Computed values

FeSi-type PtAl, ε = -2.4% along [001], all other strain components zero; HSE06; computed band gap: 0.0 eV; vs experimental value: unstrained PtAl (cubic chiral B20 (FeSi type), P213): band gap 0 eV (metallic, no gap)
PbTa2O6 [Pmma]; r²SCAN; density: 8.543 g/cm³; mean distance to the nearest neighbour: 2.029 Å; lattice constant a: 10.37 Å; lattice constant b: 3.889 Å; lattice constant c: 6.415 Å; mean distance from the Ta site to its 6 nearest neighbours: 1.986 Å